{"formula": "HfSiO4", "sg": "Cmmm", "case": "+2.4% biaxial strain in the (010) plane", "experiment": "unstrained HfSiO4 (I41/amd): volume 10.73 Å³/atom (diffraction)", "xc": "DFT-r2SCAN", "V/N [A^3/atom]": 10.5}
{"formula": "ZnO", "sg": "#156", "case": "(0001) biaxial strain, ε = +1.2%", "experiment": "unstrained ZnO (P63mc): volume 11.90 Å³/atom (293 K, diffraction)", "xc": "rigid-ion Morse (force field)", "V/N [A^3/atom]": 11.8}
{"formula": "PuGe3", "sg": "#221", "xc": "PET-OMat-S (machine-learned potential)", "remark": "not the ground state", "V/N [A^3/atom]": 17.8}
{"formula": "Sc6In2N", "sg": "#225", "case": "(111) biaxial strain, ε = +1.5%", "xc": "DFT-PBEsol", "V/N [A^3/atom]": 20.1}
{"formula": "ScGa2Sb3As6", "sg": "#156", "xc": "rev-vdW-DF2", "V/N [A^3/atom]": 29.0}
{"formula": "CdMn2Rh3", "sg": "#123", "xc": "PET-OMat-S (machine-learned potential)", "V/N [A^3/atom]": 14.9}
{"formula": "PtCuPTe2", "sg": "Cmc21", "case": "+1% biaxial strain in the (100) plane", "xc": "DFT-r2SCAN", "V/N [A^3/atom]": 21.8}
{"formula": "MnGe2", "sg": "P4/mmm", "case": "spins ferromagnetic", "xc": "DFT (LDA)", "V/N [A^3/atom]": 14.1}
{"formula": "YZr3N4", "sg": "P63/mmc", "xc": "DFT-r2SCAN", "V/N [A^3/atom]": 12.6}
{"formula": "RbKBrI", "sg": "#123", "xc": "PET-OMat-S+D3(BJ) (machine-learned potential)", "V/N [A^3/atom]": 42.4}
{"formula": "TiPtSe2Te2", "sg": "P3m1", "xc": "r²SCAN+D3(BJ)", "V/N [A^3/atom]": 24.6}
{"formula": "Ru3CoNiGa5", "sg": "P4mm", "case": "at 8 GPa", "xc": "DFT-r2SCAN", "V/N [A^3/atom]": 12.4}